## ordered Cs0.5Rb0.5C (Pnma)
r2SCAN results
volume: 29.4 Å³/atom

## intermetallic Pd2PtBi2 (R-3m)
r2SCAN results
volume: 21.2 Å³/atom

## intermetallic Ag2Au2Bi (C2/m)
r2SCAN results
volume: 19.8 Å³/atom

## rubidium palladium indium chloride (RbPdInCl6) (P312)
r²SCAN+rVV10 results
volume: 29.6 Å³/atom

## Sc5CoZn4 (P4/mmm)
r2SCAN results
volume: 17.9 Å³/atom

## RbTlGeS3 (C2/m)
r²SCAN+rVV10 results
volume: 28.3 Å³/atom

## silver niobium selenide (AgNbSe2) (P63/mmc)
r2SCAN results
volume: 21.8 Å³/atom

## manganese niobium selenide (Mn2NbSe6) (C2/m)
r²SCAN+rVV10 results
volume: 21.8 Å³/atom

## B2 CaO
r2SCAN results
volume: 12.2 Å³/atom
measured: CaO (Fm-3m): volume = 13.91 Å³/atom (diffraction)

## C14 Laves phase SmRe2
r2SCAN results
volume: 19.1 Å³/atom

## ordered SrMg0.5Zn1.5Sn2 (P-4m2)
r2SCAN results
volume: 25.1 Å³/atom

## TiP4O12 (Pbcn)
r2SCAN results
volume: 13.9 Å³/atom

## Ag2(PF6)F2 (P-3m1)
r2SCAN results
volume: 13.9 Å³/atom

## intermetallic Mn2RuAl (F-43m)
r2SCAN results
volume: 13.9 Å³/atom

## C30H36Br2N2O4 (P-1)
r²SCAN+rVV10 results
volume: 9.1 Å³/atom
measured: volume = 9.52 Å³/atom (153 K, diffraction)

## cesium barium plutonium oxide (Cs3Ba2PuO6) (C2/m)
r2SCAN results
volume: 21.7 Å³/atom

## barium indium germanide (Ba3In2Ge4) (C2/m)
r2SCAN results
volume: 30.4 Å³/atom

## europium tantalum nitride (Eu2TaN3) (Cmc21)
r2SCAN results
volume: 17.8 Å³/atom

## intermetallic Mg6ZnIn5 (P2/m)
r2SCAN results
volume: 21.8 Å³/atom

## intermetallic Nb2Ni2Pd (P4/mbm)
r2SCAN results
volume: 14.4 Å³/atom

## YTi2Fe9 (R-3m)
r2SCAN results
volume: 13.9 Å³/atom

## ZnCN3H6I3 (P1)
r²SCAN+rVV10 results
volume: 17.8 Å³/atom

## cesium thallium iridium bromide (Cs2TlIrBr6) (Fm-3m)
r²SCAN+rVV10 results
volume: 34.1 Å³/atom

## Fr(NH3)2NH2 (C2221)
r²SCAN+rVV10 results
volume: 10.9 Å³/atom

## intermetallic TaNb6Pd (Pm-3)
r2SCAN results
volume: 17.9 Å³/atom

## praseodymium tantalum oxide (PrTa3O9) (P21/m)
r2SCAN results
volume: 13.0 Å³/atom
measured: volume = 12.88 Å³/atom (diffraction)

## niobium molybdenum sulfide (NbMoS3) (P21/m)
r2SCAN results
volume: 17.4 Å³/atom

## Ti3GeN (Cmcm)
r2SCAN results
volume: 13.4 Å³/atom

## Y2Pt3Al4Si (P-4m2)
r2SCAN results
volume: 18.2 Å³/atom

## strontium copper silver germanide (Sr2Cu3AgGe4) (P-4m2)
r2SCAN results
volume: 19.2 Å³/atom

## B2 MnHg
r2SCAN results
volume: 18.2 Å³/atom
measured: volume = 18.38 Å³/atom (diffraction)

## Fr3AgF6 (C2/m)
r2SCAN results
volume: 23.4 Å³/atom